DFT results

r2SCAN run on CsPdF₃ [No. 221] finished: magnetization M = 0.00 μ_B/atom
HSE06 run on Sr2NbMoO6 [P21/c] finished: calculated energy gap = 1.23 eV
HSE06 run on NaYS₂ [No. 186] finished: ΔEf = -2.03 eV per atom
PBEsol run on CuV₂S₄ [No. 216] finished: ΔEf = -0.84 eV per atom
HSE06 run on KAlH₄ [No. 63] finished: calculated smallest direct gap = 6.42 eV
r2SCAN run on Cu₃Ag₂AuSi [No. 166] finished: modulus of elasticity in shear = 34 GPa, elastic modulus = 94 GPa
HSEsol run on KAgBr₂ [No. 63] finished: volume per atom = 31.3 Å^3/atom
r2SCAN run on La₂Ir₂Zn [No. 127] finished: volume per atom = 22.7 Å^3/atom
HSE06 run on PbB26O40 [C2] finished: volume per atom = 11.8 Å^3/atom
r2SCAN+rVV10 run on zinc-blende AlSb finished: calculated smallest direct gap = 2.10 eV; vs expt.: smallest direct gap = 2.32 eV (zincblende, 77 K, optical)
r2SCAN run on TaNb₂ReOs₂ [No. 123], without spin polarization finished: calculated density = 16.09 g cm⁻³, cohesive energy (E_coh) = 7.72 eV per atom, N(EF) = 0.82 per eV per atom
r2SCAN+U run on HfVF₆ [No. 225] finished: ΔEf = -3.68 eV per atom
HSE06 run on Ba₂SrF₆ [No. 189] finished: calculated energy gap = 8.35 eV
PBE run on NdPtSb [No. 186] finished: volume per atom = 24.6 Å^3/atom
PBE run on BaRhO3 [Pnma], no spin finished: volume per atom = 15.0 Å^3/atom; vs expt.: BaRhO3 (P63/mmc): volume = 13.78 Å³/atom (diffraction)
r2SCAN run on EuIr₅ [No. 191] finished: modulus of elasticity in shear = 96 GPa, elastic modulus = 253 GPa
PBE run on Rb₄K₅Br₉ [No. 139] finished: magnetization M = 0.00 μ_B/atom
r2SCAN+U run on CoFe₂F₆ [No. 136] finished: maximal altermagnetic spin-splitting energy = 0.05 eV, avg. altermagnetic splitting ΔE_avg = 0.012 eV, energy gain of the most stable altermagnetic configuration over the lowest non-altermagnetic one = 5.1 meV per magnetic atom
r2SCAN+rVV10 run on BeFeCl4 [Cmcm] finished: calculated energy gap = 1.13 eV
HSE06 run on Cu₂S [No. 15] finished: calculated energy gap = 0.72 eV; vs expt.: Cu2S (P21/c): band gap = 1.2 eV (p-type)
r2SCAN run on Pb₂Sn₃Te₅ [No. 166] finished: magnetization M = 0.00 μ_B/atom
r2SCAN run on RaIn₂Te₄ [No. 66] finished: ΔEf = -0.97 eV per atom
HSE06 run on Mg2ZnN2 [P3m1] finished: calculated energy gap = 1.84 eV
PBE run on LaTiO₃ [No. 167] finished: calculated energy gap = 0.00 eV; vs expt.: LaTiO3 (orthorhombic perovskite, Pnma): band gap = 0.2 eV (Mott gap)
r2SCAN run on K₂NiAs₂ [No. 63] finished: maximum on-site magnetic moment = 0.48 μB, μ0M = 0.00 T, magnitude of the spin polarization at the Fermi level = 0.0 %, energy by which FM order is favored over the best competing order = -16.7 meV per magnetic atom
r2SCAN+rVV10 run on SrZrSiO₅ [No. 15] finished: calculated density = 4.46 g cm⁻³, cohesive energy (E_coh) = 6.85 eV per atom
r2SCAN+rVV10 run on AuMo₃S₆ [No. 187] finished: calculated density = 6.34 g cm⁻³, E_compound − E_competing phases = 80 meV atom⁻¹, cohesive energy (E_coh) = 4.84 eV per atom, N(EF) = 0.11 per eV per atom
r2SCAN+rVV10 run on K₂ClF [No. 166] finished: magnetization M = 0.00 μ_B/atom
PBE run on MnGeTe2 [R-3m] finished: magnetization M = 0.00 μ_B/atom
PBE run on GdPdAl₂ [No. 63] finished: maximum on-site magnetic moment = 7.02 μB, μ0M = 1.10 T, magnitude of the spin polarization at the Fermi level = 34 %, energy by which FM order is favored over the best competing order = 15 meV per magnetic atom
PBE run on Dy₂PtAu₃In₂ [No. 115] finished: bulk modulus B0 = 98 GPa
r2SCAN run on Li₂AuF₆ [No. 12] finished: calculated density = 5.54 g cm⁻³, E_compound − E_competing phases = 53 meV atom⁻¹, cohesive energy (E_coh) = 3.33 eV per atom